{"formula": "MoCr4Ga", "sg": "#216", "xc": "hybrid DFT (HSE06)", "density of states within about 0.2 eV of the Fermi level [states/eV per atom]": 0.399, "shear modulus (Hill average) [GPa]": 107.4, "Young's modulus (Hill average) [GPa]": 282.6, "elastic constant C11 [GPa]": 368.8, "elastic constant C12 [GPa]": 198.4, "elastic constant C44 [GPa]": 125.4}
{"formula": "Sc3CdIr4Rh4Al4", "sg": "#215", "xc": "SevenNet-0 (machine-learned potential)", "formation energy [eV/atom]": -0.92}
{"formula": "ordered FeS0.25Te0.75", "sg": "#99", "case": "(001) biaxial strain, ε = +4.5%", "xc": "rev-vdW-DF2", "magnetic moment [μB/atom]": 0.50}
{"formula": "MoTiSSe3", "sg": "#6", "xc": "r2SCAN+rVV10", "volume [Å³/atom]": 20.4}
{"formula": "Ti3Re4Si", "sg": "#47", "xc": "PET-OMat-S (machine-learned potential)", "formation energy [eV/atom]": -0.37}
{"formula": "Pb3ZrTiSnO9", "sg": "Cm", "xc": "DFT (r2SCAN)", "volume [Å³/atom]": 13.7}
{"formula": "ZrPd2In5", "sg": "#139", "xc": "PET-OMat-S (machine-learned potential)", "elastic constant C44 [GPa]": 36.54, "Poisson's ratio (Hill average)": 0.332, "longitudinal speed of sound in a polycrystal [km/s]": 3.702, "transverse speed of sound in a polycrystal [km/s]": 1.857, "elastic Debye temperature [K]": 226.1}
{"formula": "KTaO3", "sg": "#65", "observed": "KTaO3 (Pm-3m): bulk modulus 230 GPa", "xc": "DFT (PBEsol)", "bulk modulus [GPa]": 142}
{"formula": "Hf4InBi", "sg": "#65", "xc": "DFT (r2SCAN)", "formation energy [eV/atom]": -0.17}
{"formula": "Sc3Co2Zn", "sg": "P4/mmm", "case": "spins ferromagnetic", "xc": "DFT (PBEsol)", "calculated band gap [eV]": 0.00}
{"formula": "NbVCl6", "sg": "#225", "xc": "DFT (r2SCAN)", "volume [Å³/atom]": 28.7}
{"formula": "C9H3BCl4F2N2", "sg": "P-1", "case": "at 1.5 GPa", "observed": "C9H3BCl4F2N2 (P-1): a = 7.629, b = 8.181, c = 11.203 Å (single crystal, 90 K, single-crystal X-ray diffraction, on the paper's own axes)", "xc": "r2SCAN+D3(BJ)", "lattice constant a [Å]": 7.575, "lattice constant b [Å]": 7.481, "lattice constant c [Å]": 10.95, "density [g/cm³]": 2.119, "mean distance to the nearest neighbour [Å]": 1.348, "shortest distance from N to its first shell of neighbours [Å]": 1.337}
{"formula": "TiPtAl2", "sg": "P4/mmm", "xc": "MS-PBEl", "density of states within about 0.2 eV of the Fermi level [states/eV per atom]": 0.353, "mean Fermi velocity [10⁵ m/s]": 4.285}
{"formula": "ScCsSe2", "sg": "R-3m", "xc": "AM05+U", "electron effective mass [m_e]": 0.51}
{"formula": "Si5GeSb8", "sg": "Cc", "xc": "DFT (PBEsol)", "mean distance from the Sb site to its 3 nearest neighbours [Å]": 2.657}
{"formula": "Ag2CdGeO3Se", "sg": "Cm", "xc": "DFT (PBEsol)", "volume [Å³/atom]": 16.4}
{"formula": "ordered Hg0.8Zn0.2Te", "sg": "#166", "xc": "vdW-DF-C09", "formation energy [eV/atom]": -0.12}
{"formula": "InGeS3", "sg": "C2/m", "case": "at 0.5 GPa", "xc": "evGW0@r2SCAN", "calculated band gap [eV]": 1.98}
{"formula": "Ba6Se4S", "sg": "#12", "case": "(100) biaxial strain, ε = -2%", "xc": "DFT (r2SCAN)", "calculated band gap [eV]": 0.00}
{"formula": "Cs3MoO3Br3", "sg": "R3", "xc": "hybrid DFT (HSE06)", "calculated band gap [eV]": 3.93}
{"formula": "CuAgB2S4", "sg": "I-4", "xc": "hybrid DFT (HSE06)", "volume [Å³/atom]": 15.1}
{"formula": "ScCo3B2", "sg": "#191", "xc": "vdW-DF2", "remark": "without LO-TO splitting", "highest zone-center phonon [cm-1]": 597}
{"formula": "FeCu3C6N6", "sg": "#162", "xc": "hybrid DFT (HSE06)", "magnetic moment [μB/atom]": 0.06}
{"formula": "ThSi2-type YSi2", "sg": "#141", "case": "(110) biaxial strain, ε = +0.5%", "observed": "unstrained YSi2 (phase not stated): band gap 0 eV (metallic, no gap)", "xc": "vdW-DF3-opt2", "calculated band gap [eV]": 0.00}
{"formula": "ordered HfIrCoIn0.5Ga0.5", "sg": "#115", "case": "(001) biaxial strain, ε = -1%", "xc": "PET-OMat-S (machine-learned potential)", "volume [Å³/atom]": 15.9}
{"formula": "ordered AuAl0.5Ga0.5Se2", "sg": "#23", "xc": "r2SCAN0", "calculated band gap [eV]": 2.52}
{"formula": "PdMn", "sg": "P4/mmm", "observed": "volume 14.84 Å³/atom (diffraction)", "xc": "DFT-LDA", "volume [Å³/atom]": 13.2}
{"formula": "BaPt4Ag", "sg": "#216", "xc": "hybrid DFT (HSE06)", "calculated band gap [eV]": 0.00}
{"formula": "Sc2MnAlO6", "sg": "R3", "xc": "AM05", "remark": "doubtful: it includes the strain energy of another functional's geometry", "formation energy [eV/atom]": -2.89}
{"formula": "TiRhCoIn", "sg": "#119", "xc": "DFT-LDA", "density of states within about 0.4 eV of the Fermi level [states/eV per atom]": 0.779, "largest spin moment on one atom [μB]": 0.802}
{"formula": "V2TiSe4Te2", "sg": "P-6m2", "xc": "mBEEF", "density of states within about 0.2 eV of the Fermi level [states/eV per atom]": 0.513, "spin polarisation near the Fermi level [%]": 60.14, "largest spin moment on one atom [μB]": 1.402}
{"formula": "PtCo3Al4", "sg": "#229", "xc": "HISS", "magnetic moment [μB/atom]": 0.46}